Simulation summary

* Cu<sub>2</sub>InGaO<sub>4</sub> [C2/m], at 5 GPa: r2SCAN meta-GGA calculated lowest direct bandgap 1.167 eV
* SnSi<sub>2</sub>O<sub>6</sub> [C2], -0.5% uniaxial strain along [100]: DFT (PBE) strain energy E<sub>s</sub> 0.095 meV per atom, uniaxial normal stress (compression negative) -0.216 GPa
* Cd<sub>2</sub>AsI [P-6m2]: MACE-MPA-0 (machine-learned potential) single-crystal elastic constant C11 35.15 GPa, single-crystal elastic constant C12 55.48 GPa, single-crystal elastic constant C13 22.05 GPa, single-crystal elastic constant C33 70.29 GPa, single-crystal elastic constant C44 0.91 GPa
* molybdenum diphosphide [C2/m], +1% uniaxial strain along [010]: DFT-LDA mean density of states in a window of roughly ±0.2 eV centred on E<sub>F</sub> 0.236 states/eV per atom, strain energy E<sub>s</sub> 1.287 meV per atom, uniaxial normal stress (compression negative) 2.828 GPa
* ZrTaCN [P4/mmm], +1.6% uniaxial strain along [001]: DFT (PBEsol) atomic volume 11.5 Å3/atom
* ordered Mg<sub>0.5</sub>Zn<sub>0.5</sub>O [P3m1], -1.5% biaxial strain in the (0001) plane: DFT (PBE) atomic volume 12.1 Å3/atom
* CrTaSe<sub>4</sub>, sheet, +0.8% uniaxial strain along a shortest lattice vector: DFT (PBEsol) mean density of states in a window of roughly ±0.2 eV centred on E<sub>F</sub> 0.393 states/eV per atom, spin polarization near E<sub>F</sub> 12.87 %, largest local spin magnetic moment μ<sub>spin</sub> 2.510 Bohr magnetons, strain energy E<sub>s</sub> 0.395 meV per atom, uniaxial membrane stress (negative in compression) 0.539 N/m
* MgCdZnO3 [Cm]: MACE-MPA-0+D3(BJ) (machine-learned potential) bulk modulus 110 GPa
* ordered Si<sub>0.5</sub>Sn<sub>0.5</sub> [P-6m2]: GFN1-xTB (tight binding) atomic volume 27.2 Å3/atom
* Y<sub>4</sub>Bi<sub>2</sub>NbSbSe<sub>14</sub> [C2/m]: PBE0 (remark: doubtful: the run may have ended in a false, metastable or unconverged electronic or spin state) calculated bandgap 0.00 eV
* Hg<sub>3</sub>Sn [C2/m]: DFT (PBEsol) ⟨d⟩ from the Hg site to its 12 NNs 3.406 Å
* SnSe2, sheet: DFT (PBEsol) calculated bandgap 0.75 eV
* Co<sub>3</sub>Pt<sub>2</sub>Pd [P4/mmm], -1.6% uniaxial strain along [110]: EAM (force field) atomic volume 12.9 Å3/atom
* hcp rhenium [P6<sub>3</sub>/mmc], +1% biaxial strain in the (11-20) plane: DFT (PBE) frequency of the lowest Γ-point optical mode (negative values denote imaginary frequencies) 46.34 cm^-1
* GeTiO3 [Pm-3m]: DFT (PBE) (remark: doubtful) orientationally averaged effective hole mass (harmonic average) 1.504 m₀
* Ge<sub>8</sub>Si<sub>7</sub>C [Cm], at 2 GPa: MACE-MPA-0 (machine-learned potential) atomic volume 19.8 Å3/atom
* In<sub>3</sub>AlP<sub>3</sub>As [Aem2], -1% uniaxial strain along [010]: DFT (PBEsol) atomic volume 24.5 Å3/atom
* Nb2CN [P4/mmm], +1% biaxial strain in the (001) plane: optB88-vdW mean density of states in a window of roughly ±0.2 eV centred on E<sub>F</sub> 0.451 states/eV per atom, average electron speed at the Fermi level 7.794 10⁵ m/s
* WSeTe, sheet, +4.8% biaxial strain in its plane: MACE-MPA-0 (machine-learned potential) (remark: without LO-TO splitting) highest Γ-point phonon frequency 240 cm^-1
* LiZnF<sub>3</sub> [Pnma]: r2SCAN meta-GGA atomic volume 10.2 Å3/atom
* Pb8SeTe7 [C2/m], -0.8% uniaxial strain along [010]: DFT (PBE) atomic volume 34.6 Å3/atom
* ordered Ge<sub>0.25</sub>Si<sub>0.75</sub> [R3m], +1.5% biaxial strain in the (0001) plane: DFT (PBE) (remark: without LO-TO splitting) highest Γ-point phonon frequency 468 cm^-1 [measured: Ge0.25Si0.75 (diamond-type random alloy, Fd-3m): highest zone-centre phonon 502 cm⁻¹ (film, 300 K, Raman scattering)]
* ordered Mg<sub>0.5</sub>Cd<sub>0.5</sub>Se [Pmn2<sub>1</sub>]: DFT (PBEsol) energy relative to the ordered I-42d structure 0.134 meV per atom
* thallium lead iodide [Pm-3m], at 4 GPa: MS2 frequency of the lowest Γ-point optical mode (negative values denote imaginary frequencies) -47.83 cm^-1
* Cu<sub>6</sub>InBi [Pmm2], +2.4% biaxial strain in the (001) plane: DFT (PBE) atomic volume 15.8 Å3/atom
* ordered Cd<sub>0.75</sub>Zn<sub>0.25</sub>Se [Cm]: DFT-LDA ΔE<sub>f</sub> -0.56 eV per atom
* InAg<sub>3</sub>O<sub>2</sub> [Cmme]: r2SCAN meta-GGA a 6.181 Å, lattice constant b 8.019 Å, c 8.958 Å, mass per unit volume 7.037 g/cc, mean nearest-neighbour (NN) spacing 2.110 Å, min. Ag–1NN distance 2.067 Å
* Ge2As2STe4 [Cm]: r2SCAN meta-GGA atomic volume 28.4 Å3/atom
* germanium monosulfide, sheet, +1.5% uniaxial strain along a shortest lattice vector, other dimensions held: revPBE+SOC ionisation energy 5.06 eV
* sodium aurate [P-3m1]: DFT (PBE) mean density of states in a window of roughly ±0.2 eV centred on E<sub>F</sub> 0.651 states/eV per atom, average electron speed at the Fermi level 2.041 10⁵ m/s
* alpha-SnS [Pnma], -1.2% biaxial strain in the (100) plane: DFT-LDA frequency of the lowest Γ-point optical mode (negative values denote imaginary frequencies) 42.09 cm^-1
* Li<sub>2</sub>InScO<sub>4</sub> [P-3m1]: DFT (PBEsol) calculated bandgap 2.36 eV